Sn2TlCsCl6 in No. 123 by DFT (PBE) (remark: doubtful: it includes the strain energy of another functional's geometry) → ΔE_f -1.25 eV atom⁻¹
GaFe3O6 in No. 146 by DFT (PBE) → ΔE_f -1.38 eV atom⁻¹
TaVCN in R3m by WC (remark: doubtful: it includes the strain energy of another functional's geometry) → ΔE_f -0.89 eV atom⁻¹
Ni3PtGeSi3 in No. 6 by MACE-MPA-0 (machine-learned potential) → ΔE_f -0.49 eV atom⁻¹
Ni4In5Ga3 in P-43m by AM05 (remark: doubtful: it includes the strain energy of another functional's geometry) → ΔE_f -0.18 eV atom⁻¹
ordered Cd0.5Zn0.5S0.5Se0.5 in No. 25 by DFT (PBE) → ΔE_f -0.67 eV atom⁻¹
WN (tungsten mononitride) in No. 186 by BLYP (remark: doubtful: it includes the strain energy of another functional's geometry) → ΔE_f -0.26 eV atom⁻¹ [lab value: WN (δ, WC-type, P-6m2): formation enthalpy -24.5 kJ/mol (298 K)]
AlTiY2O6 in No. 123 by DFT (PBEsol) (remark: doubtful: it includes the strain energy of another functional's geometry) → ΔE_f -3.19 eV atom⁻¹
CuCl (copper(I) chloride) in No. 129 by DFT (PBEsol) → ΔE_f -0.39 eV atom⁻¹ [lab value: CuCl (F-43m): formation enthalpy -32.5 kcal/mol, or -0.705 eV/atom (298 K)]
Mn2Y3Si3 in No. 63 by DFT (PBE) → ΔE_f -0.65 eV atom⁻¹
HfTiO4 in P4/mmm by DFT (PBEsol) → ΔE_f -3.23 eV atom⁻¹ [lab value: HfTiO4 (orthorhombic alpha-PbO2 type, disordered, Pbcn): formation enthalpy -2034 kJ/mol, or -3.513 eV/atom (powder, 298 K, oxide-melt solution calorimetry with tabulated oxide enthalpies)]
AlCo3 in No. 71 by BLYP → ΔE_f -0.21 eV atom⁻¹